Calculated properties

According to MS-PBEl, tetragonal MnCu4Cd5 [#123] has a theoretical band gap Eg of 0.00 eV.

According to HSE06, triclinic In5SnSb2AsTe [#1] (under biaxial strain of +3% in the (001) plane) has a theoretical band gap Eg of 0.00 eV.

According to PBEsol+DMFT, monoclinic Co2Pt2NiAl [#12] (+3% [001] uniaxial strain, lateral dimensions fixed) has a theoretical band gap Eg of 0.00 eV.

According to HSE06, chalcopyrite CuAlTe2 (under uniaxial strain of +0.8% in the [100] direction) has a theoretical band gap Eg of 2.19 eV. As measured, unstrained CuAlTe2 (I-42d) has a band gap of 2.18 eV (single crystal, 80 K, absorption edge from transmission and reflection).

According to r2SCAN+D3(BJ), monoclinic HfVSe2Te2 [#8] has a theoretical band gap Eg of 0.00 eV.

According to r2SCAN+D3(BJ), NaCl-type InTe (under uniaxial strain of +1% in the [110] direction) has a theoretical band gap Eg of 0.00 eV. Measurements on unstrained InTe (tetragonal TlSe-type, I4/mcm) find a band gap of 0.4 eV (77 K, scanning tunnelling spectroscopy).

At the r2SCAN+D3(BJ) level, monoclinic C6HF5O [#9] (-3% [100] uniaxial strain, lateral dimensions fixed) shows a theoretical band gap Eg of 3.28 eV.

At the HSE06 level, cubic Ag2HfSO6 [#225] (at 2.5 GPa) shows a theoretical band gap Eg of 3.89 eV.

According to HISS, Nb3Ag2 [P63/mmc] has a theoretical band gap Eg of 0.00 eV.

At the HSE06 level, NpPd2Si2 [I4/mmm] (+3.6% biaxial strain in the (110) plane, other dimensions held) (remark: not the ground state; doubtful: the cell isn't fully relaxed) shows a theoretical band gap Eg of 0.00 eV.

According to HSE06, trigonal Hg3Se2Te [#157] has a theoretical band gap Eg of 0.00 eV.

According to HSE03, θ-TaN [P-6m2] (-2.4% biaxial strain in the (10-10) plane) has a theoretical band gap Eg of 0.00 eV. Experimentally, unstrained TaN (ε, hexagonal B35) has a band gap of 0 eV (a metal, no gap).